DFT results

compound, symmetry, case, method, remark, result, expt.
ordered Hf0.25Zr0.25Ti0.5Si, "Pm, #6", -, MACE-MPA-0 (machine-learned potential), -, shear modulus (Hill average) 95.30 GPa; Young's modulus (Hill average) 237.3 GPa; Poisson's ratio (Hill average) 0.245; longitudinal speed of sound in a polycrystal 6.782 km/s; transverse speed of sound in a polycrystal 3.941 km/s; elastic Debye temperature 514.9 K, -
Ba2PbHfO6, "P4/mmm, #123", -, GGA-PBE, without LO-TO splitting, highest zone-center phonon frequency 699 cm⁻¹, -
SnGe2Pb2, R3m, -, PET-OMAD-S (machine-learned potential), -, volume 32.2 Å³ per atom, -
WC-type WN, -, at p = 4 GPa, GGA-PBE, without LO-TO splitting, highest zone-center phonon frequency 466 cm⁻¹, -
ordered MoSe0.5Te1.5, -, two-dimensional (2D) nanosheet, GGA-PBEsol, -, computed band gap 1.23 eV, -
Ti3SiO8, C2/m, "+1.6% biaxial strain in the (001) plane, other dimensions held", GGA-PBE, -, mean distance to the nearest neighbour 1.886 Å; shortest distance from Ti to its first shell of neighbours 1.941 Å; longest distance from Ti to its first shell of neighbours 2.030 Å, -
EuIn2SiGe, "I4mm, #107", -, SevenNet-0 (machine-learned potential), -, formation energy -0.22 eV per atom, -
ordered Sn0.2Ge0.8S0.2Te0.8, "R3m, #160", "ε_[11-20] = +0.5%, uniaxial", rev-vdW-DF2, -, mean electron effective mass 0.26 electron masses, -
YGa3O6, "R3, #146", -, GGA-PBE, -, lattice constant a 5.249 Å; lattice constant c 13.93 Å; density 5.907 g/cm³; mean distance to the nearest neighbour 1.984 Å; shortest distance from Y to its first shell of neighbours 2.186 Å; longest distance from Y to its first shell of neighbours 2.392 Å, -
Ni, -, -, GGA-PBEsol, -, elastic Debye temperature 520.7 K, Debye temperature = 375 K (coarse-grained)
Bi2SeTe2, -, "two-dimensional (2D) nanosheet, uniaxial strain of -1% in the sheet plane, transverse to the shortest primitive vector", HSE06@PBE, "doubtful: the k-points may have missed a band edge, or a crossing of bands", computed band gap 1.50 eV, -
Th2PtAu3, "P-6m2, #187", at the lattice parameters of Th2CoAu3, GGA-PBEsol, -, density of states within about 0.2 eV of the Fermi level 0.717 states/eV per atom, -
HfTaS3Se, "P3m1, #156", -, PBE+D3(BJ), -, elastic constant C33 53.74 GPa; elastic constant C44 17.03 GPa, -
WPO5, "Pnma, #62", -, GGA-PBE, -, volume 14.3 Å³ per atom, WPO5 (Pna21): volume = 13.67 Å³/atom (diffraction)
TiTa2V5C4, "P3m1, #156", biaxially strained by -3% in the (0001) plane, GGA-PBEsol, -, strain normal to the (0001) plane 1.601 %, -
ordered W0.5Mo0.5GeSi, "Amm2, #38", biaxially strained by +2% in the (001) plane, r²SCAN, -, longest distance from Ge to its first shell of neighbours 2.730 Å; strain normal to the (001) plane -0.705 %, -
Hf3SiO8, "Immm, #71", -, LDA, -, computed band gap 2.64 eV, -
anti-CdI2-type Ti2O, -, -, GGA-PBEsol, -, density of states within about 0.2 eV of the Fermi level 0.371 states/eV per atom, -
L12 Pt3Sn, -, -, GGA-PBEsol, -, density of states within about 0.2 eV of the Fermi level 0.295 states/eV per atom; mean Fermi velocity 3.118 10⁵ m/s; melting point 1472 K, "melting point = 1675 K (polycrystal, differential thermal analysis)"
Ge7C, "Pmn2_1, #31", -, GFN1-xTB (tight binding), -, volume 21.3 Å³ per atom, -
Ru3Pt2Ni3, "P4mm, #99", at the lattice parameters of Fe3Pt2Ni3, GGA-PBEsol, -, density of states within about 0.2 eV of the Fermi level 1.177 states/eV per atom, -
LuIn3, Pm-3m, -, CHGNet 0.3.0 (machine-learned potential), -, longitudinal speed of sound in a polycrystal 2.715 km/s; transverse speed of sound in a polycrystal 0.791 km/s; elastic Debye temperature 92.45 K, "Debye temperature = 151 K (single crystal, Grüneisen-Bloch fit to resistivity)"
Ti2W2RuCu3, "I4mm, #107", -, GGA-PBEsol, doubtful: it includes the strain energy of another functional's geometry, formation energy 0.03 eV per atom, -
FeTaSe4, P-6m2, spins ferromagnetic, rVV10, -, lattice constant a 3.448 Å; lattice constant c 12.46 Å; density 7.157 g/cm³; mean distance to the nearest neighbour 2.542 Å, -
VNb2WC4, "Pmm2, #25", -, GGA-PBEsol, -, formation energy -0.17 eV per atom, -
Ag2Cl3, "R-3c, #167", -, PBE+D3(BJ), -, computed band gap 0.00 eV, -
ordered In0.25Ga0.5Al0.25Sb, "Pmm2, #25", biaxially strained by -0.75% in the (100) plane, GGA-PBEsol, -, volume 29.9 Å³ per atom, -
cubic GaN, -, at p = 3 GPa, GGA-PBEsol, -, volume 11.7 Å³ per atom, GaN (P63mc) at ambient pressure: volume = 11.52 Å³/atom (diffraction)
CrMn2Te3, C2/m, -, GGA-PBE, -, density of states within about 0.4 eV of the Fermi level 0.573 states/eV per atom; spin polarisation near the Fermi level -42.08 %; largest spin moment on one atom 3.693 μB, -
ordered PbCl0.4Br1.6, "P4/n, #85", -, GGA-PBEsol, -, formation energy -1.08 eV per atom, -
Li2TaNbO6, R3, +1.2% biaxial strain in the (0001) plane, GGA-PBE, -, computed band gap 3.48 eV, -
IrCu, Cmmm, -, GGA-PBEsol, -, density 16.07 g/cm³; mean distance to the nearest neighbour 2.564 Å; lattice constant a 2.666 Å; lattice constant b 4.528 Å; lattice constant c 4.381 Å; mean distance from the Ir site to its 14 nearest neighbours 2.764 Å, -